{"formula": "2H-LiTaSe2", "xc": "HSE06", "calculated minimum vertical gap between the valence and conduction bands [eV]": 1.80}
{"formula": "NaCuSn4Te5", "sg": "I-4", "xc": "HSE06", "calculated minimum vertical gap between the valence and conduction bands [eV]": 0.74}
{"formula": "Ca3GeTe4", "sg": "R3m", "xc": "HSE06", "calculated minimum vertical gap between the valence and conduction bands [eV]": 1.49}
{"formula": "MgInPS", "sg": "Pmn21", "xc": "HSE06", "calculated minimum vertical gap between the valence and conduction bands [eV]": 1.88, "ρ_calc [g cm⁻³]": 3.45, "energy relative to competing phases [meV/atom]": 52}
{"formula": "RbMoO3F", "sg": "Cm", "xc": "HSE06", "calculated minimum vertical gap between the valence and conduction bands [eV]": 4.57}
{"formula": "silicon dicarbodiimide", "sg": "Pn-3m", "xc": "HSE06", "calculated minimum vertical gap between the valence and conduction bands [eV]": 5.56}
{"formula": "AgAlI4", "sg": "I-4", "xc": "HSE06", "calculated minimum vertical gap between the valence and conduction bands [eV]": 4.11}
{"formula": "RbNa2Au3Bi2", "sg": "R-3m", "xc": "HSE06", "calculated minimum vertical gap between the valence and conduction bands [eV]": 0.31}
{"formula": "LiZnSb", "sg": "F-43m", "xc": "HSE06", "calculated minimum vertical gap between the valence and conduction bands [eV]": 1.51, "ρ_calc [g cm⁻³]": 5.00, "energy relative to competing phases [meV/atom]": -52, "experiment": "LiZnSb (GaGeLi type, P63mc): density 5.222 g/cm³"}
{"formula": "Ba2Ga2H9F", "sg": "R3", "xc": "PBE", "calculated minimum vertical gap between the valence and conduction bands [eV]": 3.54}
{"formula": "NaY2AgSe4", "sg": "P2/m", "xc": "HSE06", "calculated minimum vertical gap between the valence and conduction bands [eV]": 2.75}
{"formula": "thorium nitride chloride", "sg": "P4/nmm", "xc": "HSE06", "calculated minimum vertical gap between the valence and conduction bands [eV]": 3.96}
{"formula": "Tl2BaTe2", "sg": "R-3m", "xc": "HSE06", "calculated minimum vertical gap between the valence and conduction bands [eV]": 2.22}
{"formula": "PbInCl3", "sg": "R3c", "xc": "HSE06", "calculated minimum vertical gap between the valence and conduction bands [eV]": 3.36}
{"formula": "Na2MgSiS4", "sg": "C2", "xc": "HSE06", "calculated minimum vertical gap between the valence and conduction bands [eV]": 4.61}
{"formula": "Li3PO2S2", "sg": "P21", "xc": "HSE06", "calculated minimum vertical gap between the valence and conduction bands [eV]": 4.87}
{"formula": "TaO2(ClO2)", "sg": "C2", "xc": "r2SCAN+rVV10", "calculated minimum vertical gap between the valence and conduction bands [eV]": 2.56}
{"formula": "TlVO2(TeO3)", "sg": "Cc", "xc": "r²SCAN", "calculated minimum vertical gap between the valence and conduction bands [eV]": 2.82}
{"formula": "lead pyrovanadate", "sg": "C2/c", "xc": "r2SCAN+rVV10", "calculated minimum vertical gap between the valence and conduction bands [eV]": 2.99}
{"formula": "Na2TiO3", "sg": "C2/c", "xc": "HSE06", "calculated minimum vertical gap between the valence and conduction bands [eV]": 5.21, "ρ_calc [g cm⁻³]": 2.93, "energy relative to competing phases [meV/atom]": 69, "experiment": "Na2TiO3 (phase not stated): density 3.19 g/cm³"}
{"formula": "KLaGeS4", "sg": "P21", "xc": "r²SCAN", "calculated minimum vertical gap between the valence and conduction bands [eV]": 2.91, "experiment": "band gap 3.4 eV (monoclinic)"}
{"formula": "Ag2BeGeTe4", "sg": "I-4", "xc": "HSE06", "calculated minimum vertical gap between the valence and conduction bands [eV]": 1.20}
{"formula": "1T'''-molybdenum disulfide", "xc": "HSE06", "calculated minimum vertical gap between the valence and conduction bands [eV]": 1.46}
{"formula": "α-ZrNCl", "sg": "Pmmn", "xc": "rev-vdW-DF2", "calculated minimum vertical gap between the valence and conduction bands [eV]": 1.84, "experiment": "ZrNCl (R-3m): smallest direct gap 3.4 eV (at an unstated temperature, by optical absorption)"}